Within DFT (PBEsol), SrCdCu4O6 (space group Pmm2) (remark: without LO-TO splitting) is found to have a top zone-centre optical mode of 611 1/cm. L12 Fe$_{3}$Ge (ε = -3% along [111], all other strain components zero) was studied in SevenNet-0 (machine-learned potential) (remark: without LO-TO splitting), where its top zone-centre optical mode equals 230 1/cm. Cs$_{2}$InBiCl$_{6}$ (space group Fm$\bar{3}$m, no. 225) was studied in WC (remark: without LO-TO splitting), where its top zone-centre optical mode equals 238 1/cm. Within GAM, NbAuAl (space group P$\bar{6}$m2, no. 187) (using the HfAuAl cell parameters) (remark: without LO-TO splitting) is found to have a top zone-centre optical mode of 322 1/cm. Within SevenNet-0+D3(BJ) (machine-learned potential), OsRuFe$_{2}$P$_{8}$ (space group C2/m, no. 12) (under uniaxial strain of +2% in the [001] direction) (remark: without LO-TO splitting) is found to have a top zone-centre optical mode of 424 1/cm. Within DFT (PBEsol), RbNa$_{2}$SbO$_{4}$ (space group I$\bar{4}$2m, no. 121) (+3% biaxial strain parallel to (001)) (remark: without LO-TO splitting) is found to have a top zone-centre optical mode of 694 1/cm. TlGaF6 (space group R-3) was studied in WC (remark: without LO-TO splitting), where its top zone-centre optical mode equals 565 1/cm. Within r2SCAN+D3(BJ), HP1-SiS$_{2}$ (under uniaxial strain of +0.8% in the [010] direction) (remark: without LO-TO splitting) is found to have a top zone-centre optical mode of 605 1/cm. In the lab, unstrained SiS2 (bulk chain structure of edge-sharing tetrahedra, Ibam) shows a highest zone-centre phonon of 630 cm⁻¹ (Raman). Within PET-MAD-S 1.6 (machine-learned potential), dhcp Cu (remark: without LO-TO splitting) is found to have a top zone-centre optical mode of 253 1/cm. BaSr$_{3}$O$_{4}$ (space group Pm$\bar{3}$m, no. 221) (+2% biaxial strain parallel to (001)) was studied in rigid-ion Morse (force field) (remark: without LO-TO splitting), where its top zone-centre optical mode equals 450 1/cm. Within DFT (PBEsol), BaSrCa$_{2}$Sb$_{2}$O (space group I4mm, no. 107) ((001)-plane biaxial strain: -3.6%, cell clamped out of plane) (remark: without LO-TO splitting) is found to have a top zone-centre optical mode of 338 1/cm. Ge$_{7}$Si$_{3}$ (space group R3m, no. 160) (+2.4% biaxial strain parallel to (11$\bar{2}$0)) was studied in DFT (r2SCAN) (remark: without LO-TO splitting), where its top zone-centre optical mode equals 446 1/cm. Within PET-MAD-S 1.6 (machine-learned potential), Mg$_{4}$HfAg (space group P4/mmm, no. 123) (remark: without LO-TO splitting) is found to have a top zone-centre optical mode of 250 1/cm. Within DFT (r2SCAN), Ta$_{3}$Ti$_{2}$W (space group Cmmm, no. 65) (remark: without LO-TO splitting) is found to have a top zone-centre optical mode of 231 1/cm. Within DFT (r2SCAN), YAlO3 (space group Pnma) (-0.8% biaxial strain in the (001) plane) (remark: without LO-TO splitting) is found to have a top zone-centre optical mode of 752 1/cm. IrSb (space group P63/mmc) was studied in MACE-MPA-0 (machine-learned potential) (remark: without LO-TO splitting), where its top zone-centre optical mode equals 172 1/cm.